First-principles data

We ran DFT (PBE) on Hf3NbO8 (space group Pm-3m) (at 1.5 GPa) (remark: doubtful: the average over energy may be far from the value at the Fermi level itself, and can even change the other way) and found that its electronic DOS in a window of about ±0.4 eV centered on the Fermi energy is 0.328 states/eV per atom.

When NbZrTa₂Si₈ (space group #38) is calculated with r2SCAN meta-GGA, the volume is 15.3 Å³ per atom.

We ran DFT (PBEsol) on LiAlO₂ (space group #194) and found that its softest optical mode frequency at q = 0 (negative if unstable) is -240.0 1/cm, its ⟨ε∞⟩ is 3.057, its direction-averaged n(0) is 1.748 and its optical anisotropy Δn (ne − no) is -0.084. In the lab, LiAlO2 (phase not stated) shows a refractive index of 1.6038 (at 589 nm, least principal value).

When NbOCl3 (space group P-421m) (+2.4% uniaxial strain along [100]) is calculated with rev-vdW-DF2 (remark: doubtful: the differences between the cells may be largely numerical noise or rounding), the electron effective mass is 5.76 m_e.

We ran revTPSS on Na2Hf3Cl8 (space group R3m) (remark: doubtful) and found that its electron effective mass is 2.46 m_e.

We ran MACE-MPA-0 (machine-learned potential) on Mn₂GaAl₂Ge (space group #99) and found that its second-order elastic constant C44 is 34.36 GPa.

When CoAg (space group #164) is calculated with DFT (PBE), the volume is 14.5 Å³ per atom.

When ilmenite-type MnSnO₃ is calculated with rigid-ion Morse (force field), the volume is 12.2 Å³ per atom. Measurements on it find a volume of 12.02 Å³/atom (diffraction).

When ordered Hf₀.₅Zr₀.₅NbO₄ (space group #12) is calculated with DFT (PBE) (remark: doubtful), the electronic DOS in a window of about ±0.4 eV centered on the Fermi energy is 0.477 states/eV per atom.

We ran HSE06@PBE on AlBN₂ (space group #51) and found that its calculated electronic band gap is 3.51 eV.

When Hf3Zr3N4O6 (space group Cm) (+1.5% shear strain between [001] and [100]) is calculated with r2SCAN meta-GGA, the calculated min. direct gap is 3.369 eV.

We ran DFT-LDA on 2H-WSe2 (space group P63/mmc) and found that its hole eff. mass (directional harmonic avg.) is 0.904 m_e. In experiments on WSe2 (1H monolayer, P63/mmc), the hole mass is 0.4 m_e (monolayer, doped, scanning SET compressibility).

When cubic perovskite PbSnO₃ is calculated with PBE+U, the volume is 14.0 Å³ per atom. As measured, PbSnO3 (Fd-3m) has a volume of 15.39 Å³/atom (diffraction).

We ran HSE06 hybrid DFT on wurtzite InAs and found that its calculated electronic band gap is 0.25 eV. Experimentally, InAs (wurtzite, P63mc) has a band gap of 0.48 eV (nanostructure, 10 K, polarized photocurrent spectroscopy).

We ran MACE-MPA-0 (machine-learned potential) on MoSnSi (space group #153) (-3% (0001) biaxial strain) (remark: without LO-TO splitting) and found that its ω_max(Γ) is 290 1/cm.

When fluorite-type PtGa2 (space group Fm-3m) is calculated with DFT (PBEsol), the electronic DOS in a window of about ±0.2 eV centered on the Fermi energy is 0.382 states/eV per atom, the average Fermi velocity is 10.58 10⁵ m/s, the arithmetic mean of the Voigt and Reuss shear moduli is 22.42 GPa, the Hill Young's modulus EH is 63.60 GPa, the second-order elastic constant C11 is 151.2 GPa and the second-order elastic constant C12 is 120.1 GPa.